[PBEsol] orthorhombic NiSbO2 (space group C222_1, No. 20), ferromagnetic (100) sheets with alternating magnetization: volume = 13 Å3/atom
[r2SCAN] Nb3Ni4 (space group I4/mmm), +0.75% biaxial strain in the (110) plane: lattice strain Δd/d0 of the (110) planes = -0.637 %
[rev-vdW-DF2] monoclinic TiPtO4 (space group P2/m, No. 10): volume = 11 Å3/atom
[PBEsol] Li9NO3 (space group Pm-3m): volume = 8 Å3/atom
[r2SCAN] cubic LaNi7O12 (space group Im-3, No. 204), in the unit cell of LuNi7O12: density of states N(E) averaged over approximately EF ± 0.4 eV = 0.274 states/eV per atom, spin polarization around the Fermi energy = 7.50 %, maximum local spin moment = 0.952 μB
[AM05] tetragonal Nb3Pt2 (space group I4/mmm, No. 139) (remark: doubtful: it includes the strain energy of another functional's geometry): formation enthalpy = -0.4 eV per atom
[r2SCAN+rVV10] orthorhombic BaCr2O5 (space group Pmmn, No. 59), uniaxial ε_[001] = +4.5%, ε⊥ = 0: computed minimum direct band gap = 1.011 eV
[PBEsol] tetragonal Mn2Ru4SiGe (space group P4/mmm, No. 123), in the unit cell of Mn2Co4SiGe: transverse wave speed cT in a polycrystalline solid = 4.159 km/s, Debye temperature (elastic) = 623.2 K
[PBEsol] titanite-type CaGe2O5 (space group C2/c, No. 15): volume = 11 Å3/atom; vs experiment: CaGe2O5 (P1): volume 11.28 Å³/atom (diffraction)
[GW (G0W0 from PBEsol)] tetragonal I (space group I4/mmm, No. 139): density of states N(E) averaged over approximately EF ± 0.2 eV = 0.469 states/eV per atom, Fermi velocity averaged over the Fermi surface = 13.31 10⁵ m/s
[HSE06] monoclinic Ti2ZrMoTe8 (space group P2/m, No. 10): computed energy gap = 0.0 eV
[r2SCAN] Mo5Ni2 (space group C2/m), at 9 GPa: longest Mo bond length in the first coordination shell = 2.937 Å, volumetric strain = -3.339 %
[MN15] trigonal W3Se4Te2 (space group P3m1, No. 156), under an applied pressure of 3 GPa: computed energy gap = 2.4 eV
[rev-vdW-DF2] monoclinic Mo4SSe3Te4 (space group Cm, No. 8), under an applied pressure of 4 GPa: volume = 21 Å3/atom
[r2SCAN] orthorhombic Bi2S3 (space group Pccn, No. 56), biaxial ε∥ = +0.8%, (001) plane: cell parameter a = 5.664 Å, unit cell dimension b = 15.88 Å, unit-cell parameter c = 6.609 Å, ρ_calc = 5.744 g cm⁻³, nearest-neighbor distance averaged over all atoms = 2.592 Å, shortest Bi–neighbor distance in the first coordination shell = 2.577 Å; vs experiment: unstrained Bi2S3 (Pnma): density 6.7 g/cm³
[r2SCAN] orthorhombic Pt5Cu2Al7 (space group Cmmm, No. 65): volume = 14 Å3/atom